Calculated properties

- La-Ir-Rh compound La2IrRh (space group Fm-3m, cubic): r2SCAN formation energy -0.67 eV/atom
- Lu4S3O4 (space group Amm2, orthorhombic), using the Y4S3O4 cell parameters: PBEsol lowest optical phonon at the zone centre (negative if imaginary) 64.13 cm⁻¹, mean electronic relative permittivity 6.701, long-wavelength refractive index (mean over directions) 2.589
- V-Ru compound VRu2 (space group Immm, orthorhombic): PBEsol (remark: without LO-TO splitting) highest zone-center phonon 237 cm-1
- scandium bismuth oxide (Sc2BiO2) (space group I4/mmm, tetragonal): r²SCAN-L volume 17.1 Å³/atom
- Ca3Al2GaSi2NbO14 (space group C2, monoclinic): MGGAC calculated band gap 4.55 eV
- Ti-Nb-Mn compound TiNb2Mn3 (space group P4/mmm, tetragonal), uniaxial strain ∥ [100]: +1%: SevenNet-l3i5 (machine-learned potential) volume 14.0 Å³/atom
- Cd-Au-Ag compound Cd5AuAg2 (space group Immm, orthorhombic): PBEsol bulk modulus 93 GPa
- ScZn2Al (space group P4/mmm), on the lattice of ScZn2Ga: PBEsol resistivity at 300 K 14.0 μΩ cm
- PbSbNO2 (space group Ima2, orthorhombic): HSE06 volume 13.3 Å³/atom
- NaCu2AsTe4 (space group I-42m): HSE06 volume 29.8 Å³/atom
- NaLiCd2I6 (space group Cm): PET-MAD-S 1.6 (machine-learned potential) volume 37.9 Å³/atom
- NbNi4 (space group I4/m): r2SCAN resistivity at 300 K 45.8 μΩ cm
- KTlPdCl3Br (space group Pm, monoclinic): r²SCAN+SOC electron effective mass 0.96 m_e
- Ba-Mg-Al-Ga compound BaMgAl2Ga (space group F222, orthorhombic): PBEsol (remark: doubtful: it relaxed to a cell whose proportions differ from the given one's by over 8%) density of states within about 0.4 eV of the Fermi level 0.368 states/eV per atom, highest zone-centre vibration of the computed cell 333.9 cm⁻¹, energy of mixing from BaMgGa3 and BaMgAl3 in the I-4m2 structure 28.50 meV/atom
- scandium niobium oxide (ScNbO4) (space group Cmc2_1, orthorhombic): mBJ calculated band gap 3.83 eV [expt.: ScNbO4 (monoclinic wolframite-type, P2/c): band gap = 4.8 eV (powder, UV-vis diffuse reflectance)]
- Hf-Cr-Mn compound Hf2CrMn3 (space group R-3m, rhombohedral), uniaxial strain ∥ [1-100]: -0.75%: r²SCAN+rVV10 (remark: doubtful) density of states within about 0.2 eV of the Fermi level 0.609 states/eV per atom, spin polarisation near the Fermi level 3.30 %, largest spin moment on one atom 2.714 μB
- SbInSe2Te (space group Cm): LDA (remark: doubtful: the gap is so narrow that the bands may be crossed or inverted) calculated smallest direct gap 0.096 eV
- Ba3GeS2O3 (space group R3m, rhombohedral): HSE06 hole mass (harmonic mean over directions) 0.777 m_e
- barium lutetium oxide (Ba3Lu4O9) (space group R32, rhombohedral): HSE06 calculated band gap 4.70 eV [expt.: Ba3Lu4O9 (R3): band gap = 5.64 eV (powder, diffuse reflectance)]
- Sr-Cu-Zn compound Sr2CuZn (space group R3m, rhombohedral), using the Ba2CuZn cell parameters: rVV10+SOC calculated band gap 0.00 eV
- hafnium zirconium vanadium nitride (HfZr3V4N4) (space group I4mm, tetragonal): r²SCAN+SOC density of states within about 0.4 eV of the Fermi level 0.423 states/eV per atom
- γ′-Ni3Al (space group Pm-3m, cubic): PBEsol+SOC magnetic moment 0.17 μB/atom [expt.: saturation moment per atom = 0.0575 μB (L12)]
- SrSiF6 (space group R-3, rhombohedral): r²SCAN+D3(BJ)-ATM lowest optical phonon at the zone centre (negative if imaginary) 108.5 cm⁻¹, mean electronic relative permittivity 1.968, long-wavelength refractive index (mean over directions) 1.403, birefringence (extraordinary less ordinary index) 0.004
- rubidium indium selenide (RbInSe) (space group Cmcm, orthorhombic), [010] axis strained by +2%, remaining dimensions unchanged: MACE-MPA-0 (machine-learned potential) (remark: without LO-TO splitting) highest zone-center phonon 160 cm-1
- Ta-Ru-Co-Zn compound TaRuCoZn (space group F-43m, cubic): HSE06 (remark: doubtful) calculated smallest direct gap 0.243 eV
- In5As4Sb (space group I-4m2, tetragonal), [001] axis strained by +2.4%, remaining dimensions unchanged: r2SCAN energy relative to the unstrained cell 4.093 meV/atom, uniaxial stress, positive in tension 1.813 GPa
- InGaO3 II, +0.75% [0001]/[11-20] shear strain: HSE06 calculated smallest direct gap 3.518 eV [expt.: unstrained InGaO3 (β-Ga2O3 type, C2/m): band gap = 3.3 eV (approximate)]
- GaAl4AsSb4 (space group R3m, rhombohedral): HISS calculated band gap 0.75 eV
- AgGeP (space group R3m, rhombohedral): LDA volume 18.2 Å³/atom
- WMoS4 (space group P-6m2), -2% uniaxial strain along [11-20]: revPBE0 calculated smallest direct gap 2.808 eV [expt.: unstrained WMoS4 (alloy, P63/mmc): smallest direct gap = 1.92 eV (80 K, reflectance)]
- CsRbPb2STe2 (space group Cm, monoclinic), +3.6% [001]/[010] shear strain: r2SCAN (remark: without LO-TO splitting) highest zone-center phonon 228 cm-1
- tantalum indium oxide (TaInO2) (space group R-3m, rhombohedral): vdW-DF-C09 formation energy -1.89 eV/atom